AlInS2 (P21/c)
functional: r2SCAN+rVV10
V/N: 25.3 Å^3/atom

CaSm2CF4 (R-3m)
functional: r²SCAN
V/N: 15.0 Å^3/atom

AlGaSb2 (I-42d)
functional: r2SCAN+rVV10
V/N: 28.8 Å^3/atom

2H-CuInO2 (P63/mmc)
functional: r2SCAN+rVV10
V/N: 13.5 Å^3/atom
observed: CuInO2 (R-3m): volume = 13.60 Å³/atom (diffraction)

W2TbSi2C (P4/mmm)
functional: PBEsol
V/N: 15.4 Å^3/atom

CoCuGa (P4mm)
functional: r²SCAN
V/N: 11.8 Å^3/atom

RhLaGe3 (I4mm)
functional: r²SCAN
V/N: 19.9 Å^3/atom

AuLaSi (P63/mmc)
functional: PBE
V/N: 23.6 Å^3/atom

ZnPtBa (Pnma)
functional: r2SCAN+rVV10
V/N: 23.5 Å^3/atom

TiOs2Be2 (I4/mmm)
functional: r²SCAN
V/N: 12.1 Å^3/atom

B2 YCd (Pm-3m)
functional: PBE
V/N: 26.4 Å^3/atom
observed: volume = 25.72 Å³/atom (diffraction)

Rb2Sn2O3 (Imma)
functional: r²SCAN
V/N: 23.3 Å^3/atom
observed: Rb2Sn2O3 (R-3m): volume = 23.07 Å³/atom (diffraction)

CsAuF6 (P3m1)
functional: r²SCAN
V/N: 21.4 Å^3/atom

RuCeC2 (Amm2)
functional: r2SCANh
V/N: 14.4 Å^3/atom

CdBa2F6 (Immm)
functional: r²SCAN
V/N: 17.3 Å^3/atom

Nb2LiO4 (P-3m1)
functional: r²SCAN
V/N: 10.9 Å^3/atom